Crystal & Symmetry & System & Theory & Remark & Computed max. energy gap near E$_F$ [eV] & Computed ε(lowest unoccupied) − ε(highest occupied) [eV] & measured \\
\hline
Mo2Se3Te & R3m & neutral Mo-on-Te antisite, 24-atom cell & DD-PBE0 & doubtful & 0.272 & 0.272 & Mo2Se3Te (alloy, P63/mmc): optical gap 1.42 eV (1 layer, photoluminescence peak) \\
tetragonal sodium gallate & I-42d, #122 & lithium dopant on a sodium site, 1 in 8 & RS-DDH & - & 5.785 & 5.785 & - \\